NaLiNb2O4 in P-3m1 was studied in PBE, where its bulk modulus B equals 152 GPa.
As measured, InAs (F-43m) has a bulk modulus of 57.9 GPa (from measured elastic constants). wurtzite InAs in No. 186 was studied in PBE, where its bulk modulus B equals 48 GPa.
Within optB88-vdW, VS2 in P-3m1 is found to have a bulk modulus B of 50 GPa.
zinc-blende Si0.5Ge0.5 (under 4 GPa pressure) was studied in GFN1-xTB (tight binding), where its bulk modulus B equals 99 GPa.
When Ge3N4 (P63/m) is measured, the bulk modulus is 218 GPa (β). beta-Ge3N4 in P63/m was studied in r2SCAN, where its bulk modulus B equals 199 GPa.
VHfN2 in No. 123 was studied in SevenNet-0 (machine-learned potential) (remark: not the ground state), where its bulk modulus B equals 287 GPa.
B2 GaNi in No. 221 was studied in PBE, where its bulk modulus B equals 152 GPa.
Within MEAM (force field), Ni7Co2Fe2Cr in No. 115 is found to have a bulk modulus B of 190 GPa.
In experiments on LiF (Fm-3m), the bulk modulus is 69.9 GPa (4.2 K). LiF in No. 225 was studied in PET-OMAD-S (machine-learned potential), where its bulk modulus B equals 86 GPa.
Within PBE, AlIn2As3 in No. 156 (lattice parameters set to In2GaAs3 values) is found to have a bulk modulus B of 51 GPa.
Ni2AgGe in Fm-3m was studied in PBEsol, where its bulk modulus B equals 175 GPa.
Ta2SrBaO6 in No. 38 was studied in MACE-MPA-0 (machine-learned potential), where its bulk modulus B equals 121 GPa.
Mg2BrCl3 in C2/m was studied in MACE-MPA-0+D3(BJ) (machine-learned potential), where its bulk modulus B equals 20 GPa.
Within SevenNet-l3i5 (machine-learned potential), InAlAsBi in No. 160 is found to have a bulk modulus B of 41 GPa.
Within PET-OMat-S (machine-learned potential), RuPtNi2Ge4 in Pm is found to have a bulk modulus B of 149 GPa.
Within MACE-MPA-0 (machine-learned potential), WTiHf2N4 in No. 10 is found to have a bulk modulus B of 272 GPa.
In experiments on TiBaO3 (Pm-3m), the bulk modulus is 200 GPa (cubic perovskite). cubic TiBaO3 was studied in PET-MAD-S 1.6 (machine-learned potential), where its bulk modulus B equals 169 GPa.
AgCu3Cl4 in No. 215 was studied in GFN1-xTB (tight binding), where its bulk modulus B equals 55 GPa.
Within PBE, Zn2HgCdS4 in No. 156 is found to have a bulk modulus B of 58 GPa.
B5AlP4As2 in No. 8 was studied in PBEsol, where its bulk modulus B equals 138 GPa.
Within MACE-MPA-0 (machine-learned potential), cubic GeTiO3 is found to have a bulk modulus B of 157 GPa.
Within MACE-MPA-0 (machine-learned potential), VZrSi4 in No. 3 is found to have a bulk modulus B of 164 GPa.
In experiments on MgSiO3 (perovskite, Pnma), the bulk modulus is 254 GPa (K' fixed at 4, high-pressure X-ray diffraction). MgSiO3 in No. 12 was studied in MACE-MPA-0+D3(BJ) (machine-learned potential), where its bulk modulus B equals 182 GPa.
Within RPBE, Pb2CdS3 in P-3m1 is found to have a bulk modulus B of 54 GPa.